Calculated properties

According to r²SCAN+D3(BJ), cubic sodium oxide Na2O [Fm-3m, #225] (under +4.5% shear between [001] and [110]) (remark: doubtful) has a hole mass (harmonic mean over directions) of 1.751 m_e.
At the GGA-PBEsol level, a sheet of Cr2F3Cl3 (ε_yy = +2.4%, other strain components zero, y in-plane and ⊥ shortest lattice vector) (remark: doubtful) shows an ionization potential of 6.24 eV.
At the GGA-PBE level, In4S5Se [C2] (at 4 GPa) shows a volume of 22.2 Å³/atom.
According to PET-OMAD-S (machine-learned potential), trigonal Cd6S3Se2Te [P31m, #157] (ε_[1-100] = +1.5%, uniaxial) has an energy relative to the unstrained cell of 0.719 meV/atom and a uniaxial stress, positive in tension of 0.597 GPa.
According to rVV10, WMo3Se2Te6 [Imm2] (+1.5% shear strain between [001] and [100]) (remark: doubtful) has a hole mass (harmonic mean over directions) of 1.337 m_e.
According to MEAM (force field), fcc Co has a shear modulus (Hill average) of 88.48 GPa, a Young's modulus (Hill average) of 230.6 GPa, an elastic constant C11 of 279.9 GPa, an elastic constant C12 of 152.3 GPa, an elastic constant C44 of 110.2 GPa and a Poisson's ratio (Hill average) of 0.303. Experiment gives it a Young's modulus of 199.7 GPa (β (fcc), 298 K), a C11 of 225 GPa (298 K), a C12 of 160 GPa (298 K), a C44 of 92 GPa (298 K) and a Poisson's ratio of 0.337 (β (fcc), 298 K). Experiment gives Co (P63/mmc) a shear modulus of 75 GPa.
According to GGA-PBEsol, a sheet of Zr3S5Te (remark: doubtful: it includes the strain energy of another functional's geometry) has a formation energy of -1.45 eV/atom.
At the LDA level, tetragonal silver oxide AgO [P42/mmc, #131] ((001)-plane biaxial strain: +0.8%) shows a density of states within about 0.2 eV of the Fermi level of 0.432 states/eV per atom and a mean Fermi velocity of 3.648 10⁵ m/s.
At the GGA-PBEsol level, delafossite PdCoO2 [R-3m] (-1% uniaxial strain along [11-20]) (remark: doubtful) shows a density of states within about 0.2 eV of the Fermi level of 0.176 states/eV per atom.
At the r²SCAN level, orthorhombic PbSi4CGe4 [Imm2, #44] ((001)-plane biaxial strain: +1%) (remark: doubtful) shows a density of states within about 0.2 eV of the Fermi level of 0.117 states/eV per atom.
At the MACE-MPA-0 (machine-learned potential) level, tetragonal lead zirconium ruthenium oxide Pb2ZrRuO6 [P4mm, #99] (remark: without LO-TO splitting) shows a highest zone-center phonon of 717 cm-1.
At the r²SCAN level, ThTi2O6 [C2/m] (+3% uniaxial strain along [001], other dimensions held) shows a lowest optical phonon at the zone centre (negative if imaginary) of 108.3 cm⁻¹.
According to LDA, orthorhombic PbSi2Ge3 [C222, #21] (remark: doubtful: it includes the strain energy of another functional's geometry) has a formation energy of 0.17 eV/atom.
At the GFN1-xTB (tight binding) level, tetragonal In2AsP [P-4m2, #115] (ε_[001] = -2%, uniaxial) shows a volume of 27.1 Å³/atom.
At the B3LYP level, rhombohedral aluminum sulfide Al2S3 [R-3, #148] shows a calculated band gap of 3.64 eV. In the lab, Al2S3 (P61) shows a band gap of 4.1 eV.
According to GGA-PBE, IrPtCuAl3 [Pmmm] has a density of states within about 0.2 eV of the Fermi level of 0.343 states/eV per atom.
At the PET-OMat-S (machine-learned potential) level, rhombohedral LiVC2O6 [R32, #155] shows a volume of 10.2 Å³/atom.
According to PET-OMat-S (machine-learned potential), trigonal sodium germanide NaGe2 [P-3m1, #164] has a volume of 24.6 Å³/atom.
According to GGA-PBE, LuTaO4 [P21] has a volume of 11.9 Å³/atom. Experiment gives LuTaO4 (P2/c) a volume of 11.92 Å³/atom (diffraction).
At the GGA-PBEsol level, trigonal indium aluminum nitride InAlN2 [P3m1, #156] (ε_[0001] = +1.5%, uniaxial) shows a volume of 13.0 Å³/atom.
At the PET-OMAD-S (machine-learned potential) level, a sheet of WMoS4 (+0.75% biaxial strain in its plane) shows an energy relative to the unstrained cell of 1.731 meV/atom and a mean in-plane stress, positive in tension of 1.285 N/m.
At the GGA-PBE level, orthorhombic intermetallic PdPb2Zn [Pmm2, #25] shows a calculated band gap of 0.00 eV.
According to GGA-PBEsol, monoclinic Sc2AlBN4 [Cm, #8] has a formation energy of -1.24 eV/atom.
At the GGA-PBEsol level, cubic K3Sb [Fm-3m, #225] (pressurized to 1 GPa) shows a calculated band gap of 1.10 eV. Experiment gives K3Sb (cubic, Fm-3m) a band gap of 1.4 eV (p-type).
At the SevenNet-l3i5 (machine-learned potential) level, monoclinic SnGe3Te4 [Pm, #6] (remark: doubtful: it includes the strain energy of another functional's geometry) shows a formation energy of -0.10 eV/atom.
According to GGA-PBEsol, orthorhombic InGa2PSb2 [Imm2, #44] (ε_[100] = +2.4%, uniaxial) has an energy relative to the unstrained cell of 3.659 meV/atom and a uniaxial stress, positive in tension of 1.775 GPa.
According to SevenNet-l3i5+D3(BJ) (machine-learned potential), hexagonal LaH2F [P6/mmm, #191] (ε_[11-20] = -3%, uniaxial) has an energy relative to the unstrained cell of 5.370 meV/atom and a uniaxial stress, positive in tension of -3.582 GPa.
According to GGA-PBEsol, ReO3-type FeF3 [Pm-3m, #221] ((001)-plane biaxial strain: +1.6%) has a magnetic moment of 1.24 μB/atom.
At the PET-OMat-S (machine-learned potential) level, In3GaPSb2As [Pmm2] (-1% uniaxial strain along [001]) shows a volume of 30.5 Å³/atom.
At the GGA-PBE level, tetragonal Pd2NCl [P42, #77] shows a formation energy of 0.33 eV/atom.
According to revPBE+D3(BJ), monoclinic Hg2SSe [Cm, #8] has a calculated band gap of 0.00 eV.
According to LDA, trigonal InB3Al2N6 [P3m1, #156] has a hole mass (harmonic mean over directions) of 1.159 m_e.